According to PBEsol, AlVO4 (space group I-4m2) has a calculated smallest direct gap of 0.723 eV.
At the PBE level, Li8HfO6 (space group R-3) shows a calculated smallest direct gap of 5.762 eV.
At the revPBE+D3 level, Sb2Te3 (antimony telluride) (space group R-3m) (remark: doubtful: the gap is so narrow that the bands may be crossed or inverted) shows a calculated smallest direct gap of 0.113 eV.
At the HSE03 level, MgSnN2 (space group P3m1) (-1% biaxial strain in the (0001) plane) shows a calculated smallest direct gap of 0.510 eV. When unstrained MgSnN2 (alloy, Fm-3m) is measured, the band gap is 2.3 eV.
At the MS2 level, tetragonal barium titanate shows a calculated smallest direct gap of 2.704 eV. Experiment gives it a smallest direct gap of 3.13 eV (tetragonal, single crystal, 298 K, from k^2 extrapolation, optical absorption edge).
According to AM05, AlBO3 (aluminum orthoborate) (space group R-3c) (in the unit cell of GaBO3) has a calculated smallest direct gap of 5.221 eV.
At the GW (G0W0 from PBE) level, zinc-blende zirconium carbide (space group F-43m) shows a calculated smallest direct gap of 0.510 eV.
According to PBE, HfCl4 (hafnium tetrachloride) (space group P2/c) has a calculated smallest direct gap of 3.937 eV.
At the LAK level, Pb2ZrHfO6 (space group P4/mmm) (at p = 9 GPa) shows a calculated smallest direct gap of 3.120 eV.
According to PBE0@PBE, KLiTaNbS6 (space group R3) has a calculated smallest direct gap of 2.109 eV.
At the HSEsol level, Sc2Ti2O7 (space group C2/m) (uniaxially strained by +1.5% along [100]) shows a calculated smallest direct gap of 5.516 eV.
At the PBEsol level, HfTeO4 (space group Cmmm) shows a calculated smallest direct gap of 1.738 eV.